formula & space group & system & method & remark & result & experiment \\
\hline
wolframite-type manganese(II) molybdate & - & - & LDA+U & not the ground state & magnetization M 0.83 μB per atom & - \\
zinc-blende ZnSe & F4̄3m & - & PET-OMAD-S (machine-learned potential) & - & average volume per atom 22.4 A^3/atom & volume 22.55 Å³/atom (diffraction) \\
defect chalcopyrite HgIn₂Te₄ & I4̄ & neutral Ne at an interstitial site, 35-atom cell & PBEsol & - & maximum host-atom displacement 0.259 Å & - \\
Mo₂Se₃Te & P3m1 & N atom occupying a Se lattice site (site 3 of 3), under -1.5% of biaxial strain in the (0001) plane, 1 in 12 & PBE+D3(BJ) & - & energy of substitution 1.23 eV & - \\